Computed values

GaB7N8 (Imm2, orthorhombic), at 1.5 GPa | DFT-LDA | electron effective mass m*: 0.51 m_e
Au2WS4 (P-42m, tetragonal), -3% uniaxial strain along [110] | PET-OMat-S+D3(BJ) (machine-learned potential) | E_strained − E_unstrained: 2.991 meV/atom | axial stress under uniaxial loading (tensile positive): -1.349 GPa
ZrNb2CN2 (Immm, orthorhombic) | DFT (PBE) | enthalpy of formation: -1.11 eV/atom
BaPbAsI (Pmm2) | TPSS | enthalpy of formation: -0.71 eV/atom
GaAlO3 (R-3, rhombohedral) | DFT (PBEsol) | enthalpy of formation: -2.52 eV/atom
rutile SnO2 (P4_2/mnm, tetragonal) | CHGNet 0.3.0+D3(BJ) (machine-learned potential) (remark: without LO-TO splitting) | highest phonon wavenumber at q = 0 (without LO–TO splitting): 639 cm⁻¹; vs measured: highest zone-centre phonon = 773 cm⁻¹ (rutile (cassiterite), Raman)
ZrMn2 (Fd-3m, cubic), on the lattice of ZrV2 | AM05 | computed band gap Eg: 0.00 eV
NbNi2Ga (P4/mmm) | DFT (PBE) | near-Fermi-level density of states (DOS, window half-width ≈ 0.2 eV): 0.728 states/eV per atom | avg. Fermi velocity vF: 4.273 10⁵ m/s
monoclinic Ba2BiTaO6 | DFT (PBE) | relative total energy (R-3 phase taken as zero): -0.40 meV/atom
Ga3Al3N5P (P3m1) | DFT (PBE) | near-Fermi-level density of states (DOS, window half-width ≈ 0.4 eV): 0.054 states/eV per atom
Sn2S3Se (P2/m, monoclinic) | PET-OMAD-S+D3(BJ) (machine-learned potential) | cell volume per atom: 21.7 Å^3/atom
SnGe2Si2 (R3m, rhombohedral), -2.4% biaxial strain in the (0001) plane | WC | computed band gap Eg: 0.00 eV